Compound  Space group  System  Method  Remark  V/N [Å^3/atom]  observed
PbZn2O3  Immm  -  HSEsol  -  12.2  -
Ta₂WMoN₄  P3m1  at 4 GPa  r²SCAN  -  10.3  -
Ga3In2  R-3m  -  GGA-PBEsol  -  21.9  -
Na₄Tl₄As₃P  P1  -  GGA-PBEsol  -  27.5  -
UNi5  F-43m  -  PET-OMat-S (machine-learned potential)  -  12.8  -
Ti₃Ru₄Ni₂Al₃  P3m1  -  PET-OMat-S (machine-learned potential)  -  13.6  -
Sc₃Mn₂PtGe₃  Amm2  spins alternating (010) planes  r²SCAN  -  17.3  -
InCuFe2S4  I-42m  +0.75% biaxial strain in the (001) plane  GGA-PBEsol  -  18.8  -
Co₂Ni₃Pd₃  P2/m  +2% uniaxial strain along [010]  SevenNet-l3i5 (machine-learned potential)  -  12.8  -
Pd₅GeP  P4/mmm  -  GGA-PBEsol  -  14.6  -
Zr₄Te₃Se₅  Pm  -  GGA-PBEsol  -  26.5  -
Bi₂MnAlO₆  P4/mmm  -  r²SCAN  -  11.2  -
YRu₂Cd₃  P6/mmm  at 10 GPa  SevenNet-0 (machine-learned potential)  -  19.0  -
C₄₂H₂₄N₁₆S₂  P1̄  -  rVV10  -  11.1  -
Ag₄Cu₅Al₃  P3m1  -  GGA-PBEsol  -  14.0  -
RuO₂  P4₂/mnm  -1% biaxial strain in the (001) plane  MACE-MPA-0 (machine-learned potential)  -  10.9  unstrained RuO2 (P42/mnm): volume 10.45 Å³/atom (diffraction)
Co₂S  Cmcm  at 8 GPa  rev-vdW-DF2  -  12.5  -
BiSF  P63mc  -  optB88-vdW  -  22.3  -
C₁₂H₁₆Cl₄N₂O₆Pt  P1̄  at 8 GPa  rVV10  doubtful: the cell isn't fully relaxed  8.7  C12H16Cl4N2O6Pt (P-1) at ambient pressure: volume 11.36 Å³/atom (173 K, diffraction)
La₂OS₂  P4/nmm  -  HSE06+D3(BJ)  -  23.2  -
Tl2AsBi  I-42d  -  SevenNet-0 (machine-learned potential)  -  37.6  -
ZrNi₂Hg₃  P6/mmm  -  r²SCAN  -  18.6  -
SnPbSi₆C₄Ge₄  Amm2  -  GFN1-xTB (tight binding)  -  17.1  -
Ta6Mo  I4/mmm  -4.5% biaxial strain in the (110) plane  GGA-PBEsol  -  16.6  -